compound, space group, system, theory, remark, theoretical energy band gap [eV], experiment
YNaSTe, No. 65, -, HSE06, -, 1.89, -
TaMo3, No. 129, -, rSCAN, -, 0.00, -
SrAg2PbCl6, R-3, +0.75% uniaxial strain along [1-100], MN12-SX, "doubtful: the k-points may have missed a band edge, or a crossing of bands", 4.59, -
K2NaRbAg2Bi2, No. 6, -, r2SCAN, -, 0.95, -
MnCoRhSn, No. 47, -, r2SCAN, doubtful: it relaxed to a cell whose proportions differ from the given one's by over 8%, 0.00, -
HfRu2Ge, No. 123, -, MS2, -, 0.00, -
MoWB, No. 63, fixed NbWB cell, PBEsol, -, 0.00, -
TiAs2O6F2, No. 164, -, r2SCAN+D3(BJ), -, 2.94, -
Mg4SSeTe2, No. 160, -, HISS, -, 2.79, -
KGaPH, P3m1, -, evGW@r2SCAN, -, 3.57, -
epsilon1-Cu3Ge, No. 59, "biaxial ε_∥ = +1.5%, (001) plane", HSE06, -, 0.00, -
MgY2Te4, No. 166, -, HSE06+D3, -, 1.83, -
Zr2W, No. 12, -, HSE06, -, 0.00, -
MgGeN2, No. 160, -, rVV10, -, 0.24, "MgGeN2 (Pna21): band gap = 4.28 eV (film, optical transmittance)"
PbGeSTe, Cm, -, r2SCAN0, -, 1.47, -
tetragonal double perovskite Sr2CdWO6, -, 6 GPa, DD-PBE0, -, 5.19, -